Computed values

Crystal; Symmetry; System; experiment; Functional; Remark; Magnetization M [μB per atom]
Heusler FeCo2Ge; Fm-3m; at 2.5 GPa; FeCo2Ge (full-Heusler, Fm-3m) at ambient pressure: saturation moment per atom 1.385 μB; PBE; -; 1.4
Ba5MoCr4O15; Amm2; -; -; PBE+U; -; 0.2
orthorhombic titanium molybdenum chromium boride TiMo2CrB4; Amm2, orthorhombic; -; -; PBE; -; 0.1
RbNiGaF6; Imma; -; -; PBE+U; -; 0.0
rhombohedral manganese tin selenide MnSnSe3; R3, rhombohedral; ε_[0001] = -1%, uniaxial; -; PBE; -; 0.7
trigonal cobalt nickel germanide CoNiGe; P3m1, trigonal; -; -; r2SCAN; -; 0.3
tetragonal intermetallic Mn3Al; I4/mmm, tetragonal; -; -; LDA; -; 0.3
orthorhombic vanadium molybdenum manganese carbide VMo2Mn3C4; Amm2, orthorhombic; -; -; PBE; -; 0.0
rhombohedral zinc manganese selenide ZnMnSe2; R3m, rhombohedral; with the lattice vectors of CdMnSe2; -; PW91; -; 1.2
rhombohedral Ti2Pb3C3Sn2; R3m, rhombohedral; -; -; PBEsol; -; 0.2
FeGe2; Fmmm; at 20 GPa; -; PBE; -; 0.0
orthorhombic lanthanum lutetium nickel oxide LaLuNi2O6; Imm2, orthorhombic; FM ordering; -; LDA; -; 0.0
rhombohedral NiCl2 (nickel(II) chloride); R-3m, rhombohedral; with the lattice vectors of NiBr2; -; LDA; -; 0.7
LiFeS2O8; C2/m; at 6 GPa; -; PBEsol0; -; 0.4
rhombohedral intermetallic CoFe; R-3m, rhombohedral; ε_[0001] = +1.5%, uniaxial; unstrained CoFe (Pm-3m): saturation moment per atom 2.5 μB (0 K); PBE; -; 2.0
hexagonal rhenium molybdenum telluride ReMoTe4; P-6m2, hexagonal; -; -; PBE; -; 0.1
tetragonal rubidium manganese iron oxide Rb5Mn2FeO6; I-42d, tetragonal; -; -; PBE+U; -; 0.4
hexagonal barium manganese sulfide Ba2MnS3; P-6, hexagonal; with the lattice vectors of Ba2CuS3; -; PBE; -; 0.8
monoclinic CrPdOSe; Pm, monoclinic; uniaxial [001] strain of +1.6%, laterally clamped; -; WC; -; 0.0
tetragonal iron gallium telluride FeGa2Te4; P-42m, tetragonal; biaxial ε_∥ = +2%, (001) plane; -; SCAN; -; 0.0
V2Se2Te; -; sheet; -; PBE; -; 0.5
rhombohedral FeB2N3; R32, rhombohedral; antiferromagnetic order between adjacent (10-10) planes; -; LDA; -; 0.0
tetragonal strontium titanium manganese oxide Sr2TiMnO6; P4/mmm, tetragonal; biaxial ε_∥ = -0.8%, (001) plane; -; SCAN; not the ground state; 0.3
Mn4CdO8; C2/m; -; -; PBE; -; 0.1
orthorhombic platinum vanadium niobium oxide PtV2Nb2O9; Cmc21, orthorhombic; -; -; r2SCAN; -; 0.0
Sr2ZrRuO6; I4/m; -1.6% biaxial strain in the (100) plane; -; PBE; -; 0.2
L21 Co2FeAl; -; -; saturation moment per atom 1.38 μB; r2SCAN+rVV10; -; 1.2
tetragonal copper manganese oxide CuMnO2; P4/mmm, tetragonal; at 6 gigapascals; -; PW91; -; 0.0
MnPS3 (manganese phosphorus trisulfide); -; sheet; -; HSE06; not the ground state; 1.0
NiBrI; -; sheet; -; HSE06; -; 0.7
tetragonal barium ruthenium tantalum oxide Ba2RuTaO6; P4/mmm, tetragonal; -; -; HSE06; -; 0.1
tetragonal intermetallic EuGa3Al; I4mm, tetragonal; -; -; PBE; -; 1.4